DFT results

With MS2, we obtain for a (100)-oriented surface of orthorhombic Ga₄AlP₄As (#44) (7.8 Å slab) an electron affinity (EA) of 4.17 eV.
In the lab, BaTiO3 (Pm-3m) shows a volume of 12.86 Å³/atom (diffraction). With LDA, we obtain for cubic BaTiO₃ (#221) a volume of 12.2 Å³ per atom.